First-principles data

With DFT-r2SCAN, we obtain for tetragonal copper(I) sulfide (P43212, #96) a volume per atom of 14.5 Å^3/atom. As measured, Cu2S (P43212) has a volume of 15.02 Å³/atom (diffraction).
With DFT-r2SCAN, we obtain for rhombohedral LaLuC3N6 (R3c, #161) a D_calc of 3.81 g cm⁻³, an E_compound − E_competing phases of 24 meV atom⁻¹ and an E_coh per atom of 6.33 eV per atom.
Calculations on monoclinic TiNiF8 (C2, #5) with r²SCAN+rVV10 yield a net magnetic moment μ of 0.00 Bohr magnetons per atom.
With DFT-HSE06, we obtain for monoclinic Si39C41 (Pm, #6) a ΔE_f of -0.23 eV per atom.
With DFT-r2SCAN, we obtain for H in an interstitial position in cubic Al5Sc3O12 (Ia-3d, #230) (remark: may include the filling of a band) a binding energy (BE) of one additional H atom of -2.57 eV.
With DFT-r2SCAN, we obtain for Li6Zn3N4 (P-3m1) a ΔE_f of -0.41 eV per atom.
With DFT-r2SCAN, we obtain for Sr2V2AsO3 (P2/c) (remark: the magnetic order is undecided) a largest atom-resolved magnetic moment of 1.39 μ_B, a spontaneous magnetization of 0.00 T, a magnitude of the spin polarization at the Fermi level of 0.00 % and an energy change from FM to the most stable non-FM ordering of -70 meV per magnetic atom.
With r²SCAN+rVV10, we obtain for trigonal Mo2V5Pd2N6 (P3m1, #156) a volume per atom of 9.9 Å^3/atom.